Simulation summary

CdMnO<sub>2</sub> [R-3m, no. 166], biaxial ε<sub>∥</sub> = +2.4%, (0001) plane
functional: PBE
a-axis lattice constant: 3.342 Å
lattice constant c: 15.67 Å
mass per unit volume: 6.551 g/cm^3
mean nearest-neighbour (NN) spacing: 2.296 Å
minimum first-shell distance around Mn: 2.260 Å
first-shell Mn bond distance (max.): 2.260 Å

Si3GeC2 [Cc], +1.2% biaxial strain in the (001) plane
functional: r2SCAN
a-axis lattice constant: 5.879 Å
cell length b: 10.21 Å
lattice constant c: 5.729 Å
mass per unit volume: 3.696 g/cm^3
mean nearest-neighbour (NN) spacing: 1.994 Å
minimum first-shell distance around Si: 1.926 Å

Sn<sub>2</sub>GeSi [Pmm2, no. 25], -1% [001] uniaxial strain
functional: PBE
a-axis lattice constant: 4.299 Å
cell length b: 4.358 Å
lattice constant c: 6.129 Å
mass per unit volume: 4.890 g/cm^3
mean nearest-neighbour (NN) spacing: 2.584 Å
minimum first-shell distance around Ge: 2.515 Å

MnP-type NiGe, -1% [001] uniaxial strain
functional: LDA
a-axis lattice constant: 5.250 Å
cell length b: 3.441 Å
lattice constant c: 5.616 Å
mass per unit volume: 8.596 g/cm^3
mean nearest-neighbour (NN) spacing: 2.297 Å
minimum first-shell distance around Ge: 2.297 Å
measured: NiGe (Pnma): a = 5.4, b = 3.45, c = 5.85 Å (powder, X-ray diffraction, on the paper's own axes)

Mg<sub>3</sub>CO [Cmme, no. 67], at 4 GPa
functional: PBE
a-axis lattice constant: 7.212 Å
cell length b: 7.384 Å
lattice constant c: 5.065 Å
mass per unit volume: 2.485 g/cm^3
mean nearest-neighbour (NN) spacing: 2.168 Å
minimum first-shell distance around O: 2.244 Å

InS [I4/mcm, no. 140], -0.75% [110] uniaxial strain
functional: LDA
a-axis lattice constant: 7.557 Å
lattice constant c: 6.486 Å
mass per unit volume: 5.268 g/cm^3
mean nearest-neighbour (NN) spacing: 2.661 Å
minimum first-shell distance around S: 2.475 Å
first-shell S bond distance (max.): 2.476 Å
measured: unstrained InS (orthorhombic, Pnnm): density = 5.2 g/cm³ (298 K)

Cs<sub>2</sub>Pb<sub>2</sub>Cl<sub>3</sub>I<sub>3</sub> [P-4m2, no. 115], at 1.5 GPa
functional: PBE
a-axis lattice constant: 5.931 Å
lattice constant c: 12.01 Å
mass per unit volume: 4.588 g/cm^3
mean nearest-neighbour (NN) spacing: 3.138 Å
minimum first-shell distance around I: 3.016 Å
first-shell I bond distance (max.): 3.244 Å

NbSeTe [P3m1, no. 156]
functional: PBE+D3(BJ)
a-axis lattice constant: 3.512 Å
lattice constant c: 25.47 Å
mass per unit volume: 7.309 g/cm^3
mean nearest-neighbour (NN) spacing: 2.670 Å
minimum first-shell distance around Nb: 2.587 Å
first-shell Nb bond distance (max.): 2.791 Å

Ta<sub>3</sub>Ti<sub>2</sub>C<sub>5</sub> [C2/m, no. 12], -0.75% [010] uniaxial strain
functional: r2SCAN
a-axis lattice constant: 9.882 Å
cell length b: 4.390 Å
lattice constant c: 6.987 Å
mass per unit volume: 10.82 g/cm^3
mean nearest-neighbour (NN) spacing: 2.187 Å
minimum first-shell distance around Ta: 2.193 Å

InGa<sub>3</sub>O<sub>6</sub> [Cm, no. 8], biaxial ε<sub>∥</sub> = +0.5%, (001) plane
functional: PBE
a-axis lattice constant: 12.87 Å
cell length b: 3.193 Å
lattice constant c: 5.993 Å
mass per unit volume: 5.810 g/cm^3
mean nearest-neighbour (NN) spacing: 1.912 Å
minimum first-shell distance around Ga: 1.844 Å

Cr<sub>2</sub>WHfN<sub>4</sub> [P3m1, no. 156], biaxial ε<sub>∥</sub> = -3%, (0001) plane
functional: PBEsol
remark: doubtful
a-axis lattice constant: 2.727 Å
lattice constant c: 22.20 Å
mass per unit volume: 12.13 g/cm^3
mean nearest-neighbour (NN) spacing: 2.057 Å
minimum first-shell distance around Cr: 1.978 Å
first-shell Cr bond distance (max.): 2.076 Å

CSi<sub>3</sub>O<sub>8</sub> [C2/m, no. 12]
functional: r2SCAN
remark: doubtful: two programs disagree under PBEsol
a-axis lattice constant: 8.554 Å

RbNiGaF6 [Imma]
functional: PBE+U
a-axis lattice constant: 7.253 Å
cell length b: 7.388 Å
lattice constant c: 10.33 Å

Mn2ZrTiO6 [R3]
functional: PBEsol
remark: not the ground state
a-axis lattice constant: 5.267 Å
lattice constant c: 14.06 Å
mass per unit volume: 5.087 g/cm^3
mean nearest-neighbour (NN) spacing: 1.999 Å
minimum first-shell distance around Ti: 1.923 Å
first-shell Ti bond distance (max.): 2.052 Å

Sn<sub>2</sub>Ge<sub>2</sub>SSe<sub>3</sub> [Pm, no. 6], biaxial ε<sub>∥</sub> = -2%, (001) plane
functional: r2SCAN+rVV10
a-axis lattice constant: 4.480 Å
cell length b: 3.835 Å
lattice constant c: 11.28 Å
mass per unit volume: 5.586 g/cm^3
mean nearest-neighbour (NN) spacing: 2.573 Å
minimum first-shell distance around Se: 2.565 Å

SrFe3Ni6As5 [P63/mmc]
functional: PBE
a-axis lattice constant: 6.988 Å
lattice constant c: 10.29 Å

Hf<sub>3</sub>WO<sub>8</sub> [P1, no. 1]
functional: PBE
a-axis lattice constant: 5.111 Å
cell length b: 5.164 Å
lattice constant c: 5.330 Å
mass per unit volume: 10.18 g/cm^3
mean nearest-neighbour (NN) spacing: 2.070 Å

NiAuAg<sub>6</sub>In<sub>4</sub> [Cm, no. 8]
functional: r2SCAN
a-axis lattice constant: 10.18 Å
cell length b: 9.659 Å
lattice constant c: 5.123 Å
mass per unit volume: 10.33 g/cm^3
mean nearest-neighbour (NN) spacing: 2.834 Å
interaxial angle β in the conventional cell: 119.6 degrees

SnBi<sub>4</sub>Te<sub>7</sub> [P-3m1, no. 164], biaxial ε<sub>∥</sub> = +2.4%, (0001) plane
functional: rev-vdW-DF2
a-axis lattice constant: 4.545 Å
lattice constant c: 23.48 Å
mass per unit volume: 7.305 g/cm^3
mean nearest-neighbour (NN) spacing: 3.148 Å
minimum first-shell distance around Sn: 3.196 Å
first-shell Sn bond distance (max.): 3.196 Å
measured: unstrained SnBi4Te7 (P-3m1): a = 4.399, c = 23.988 Å (300 K, powder XRD)

CaH2O2, sheet
functional: PBE
a-axis lattice constant: 3.630 Å
out-of-plane distance between the outermost atoms: 4.217 Å
minimum first-shell distance around Ca: 2.385 Å
first-shell Ca bond distance (max.): 2.385 Å

Co<sub>2</sub>NiGe<sub>6</sub> [P-3m1, no. 164]
functional: LDA
a-axis lattice constant: 3.943 Å
lattice constant c: 9.573 Å
mass per unit volume: 7.891 g/cm^3
mean nearest-neighbour (NN) spacing: 2.383 Å
minimum first-shell distance around Ni: 2.418 Å
first-shell Ni bond distance (max.): 2.449 Å

cubic perovskite KNbO<sub>3</sub>
functional: PBE
a-axis lattice constant: 4.026 Å
mass per unit volume: 4.582 g/cm^3
mean nearest-neighbour (NN) spacing: 2.180 Å
minimum first-shell distance around O: 2.013 Å
first-shell O bond distance (max.): 2.013 Å
measured: a = 4.02 Å (E2_1 (perovskite type)), density = 4.634 g/cm³ (cubic perovskite, calculated from crystal structure)

Al<sub>5</sub>InWO<sub>12</sub> [P1, no. 1]
functional: PBE
a-axis lattice constant: 5.658 Å
cell length b: 5.793 Å
lattice constant c: 6.050 Å
mass per unit volume: 5.493 g/cm^3
mean nearest-neighbour (NN) spacing: 1.895 Å
minimum first-shell distance around Al: 1.830 Å

lithium niobate-type TiFeO<sub>3</sub>, biaxial ε<sub>∥</sub> = +0.75%, (0001) plane
functional: PBEsol
a-axis lattice constant: 5.076 Å
lattice constant c: 13.69 Å
mass per unit volume: 4.950 g/cm^3
mean nearest-neighbour (NN) spacing: 1.925 Å
minimum first-shell distance around Fe: 2.022 Å
first-shell Fe bond distance (max.): 2.131 Å
measured: unstrained TiFeO3 (R3c): a = 5.123, c = 13.76 Å (powder diffraction); unstrained TiFeO3 (wangdaodeite (LiNbO3 type), R3c): density = 4.9 g/cm³

Ba<sub>2</sub>YGaS<sub>5</sub> [Cmc2<sub>1</sub>, no. 36]
functional: PBEsol
a-axis lattice constant: 4.003 Å
cell length b: 17.90 Å
lattice constant c: 12.77 Å
mass per unit volume: 4.309 g/cm^3
mean nearest-neighbour (NN) spacing: 2.581 Å
minimum first-shell distance around S: 2.223 Å

Li2SbOF5 [P31], -1.6% biaxial strain in the (0001) plane
functional: PBE
a-axis lattice constant: 5.010 Å
lattice constant c: 13.96 Å
mass per unit volume: 4.048 g/cm^3
mean nearest-neighbour (NN) spacing: 1.932 Å
minimum first-shell distance around O: 1.850 Å
first-shell O bond distance (max.): 1.900 Å

3R-NbSe<sub>2</sub> [R3m, no. 160], biaxial ε<sub>∥</sub> = -1.5%, (0001) plane
functional: PBE+D3(BJ)
a-axis lattice constant: 3.365 Å
lattice constant c: 18.67 Å
mass per unit volume: 6.825 g/cm^3
mean nearest-neighbour (NN) spacing: 2.580 Å
minimum first-shell distance around Nb: 2.578 Å
first-shell Nb bond distance (max.): 2.585 Å
measured: unstrained NbSe2 (3R, R3m): a = 3.45 Å; unstrained NbSe2 (4H): density = 6.46 g/cm³

Fe<sub>4</sub>Co<sub>2</sub>PtNi [C2/m, no. 12], biaxial ε<sub>∥</sub> = +1%, (001) plane
functional: PBE
a-axis lattice constant: 9.014 Å
cell length b: 5.185 Å
lattice constant c: 4.424 Å
mass per unit volume: 10.12 g/cm^3
mean nearest-neighbour (NN) spacing: 2.540 Å
minimum first-shell distance around Co: 2.545 Å

CoNi<sub>3</sub>O<sub>4</sub> [P2/m, no. 10]
functional: PBEsol
a-axis lattice constant: 5.080 Å
cell length b: 2.875 Å
lattice constant c: 5.103 Å
mass per unit volume: 7.050 g/cm^3
mean nearest-neighbour (NN) spacing: 2.060 Å
interaxial angle β in the conventional cell: 109.1 degrees

TiTaSi<sub>4</sub> [Amm2, no. 38], biaxial ε<sub>∥</sub> = +1.5%, (001) plane
functional: PBEsol
a-axis lattice constant: 3.629 Å
cell length b: 3.581 Å
lattice constant c: 13.36 Å
mass per unit volume: 6.523 g/cm^3
mean nearest-neighbour (NN) spacing: 2.530 Å
minimum first-shell distance around Si: 2.425 Å

FeCoNi<sub>2</sub> [Cm, no. 8], biaxial ε<sub>∥</sub> = +3%, (001) plane
functional: LDA
a-axis lattice constant: 8.289 Å
cell length b: 2.487 Å
lattice constant c: 4.170 Å
mass per unit volume: 9.166 g/cm^3
mean nearest-neighbour (NN) spacing: 2.419 Å
minimum first-shell distance around Fe: 2.425 Å

delafossite PdCoO2 [R-3m], -1.2% uniaxial strain along [11-20]
functional: PBE
a-axis lattice constant: 2.862 Å
lattice constant c: 17.88 Å
mass per unit volume: 7.815 g/cm^3
mean nearest-neighbour (NN) spacing: 1.933 Å
minimum first-shell distance around Pd: 2.013 Å
first-shell Pd bond distance (max.): 2.013 Å
measured: unstrained PdCoO2 (delafossite, R-3m): a = 2.83, c = 17.743 Å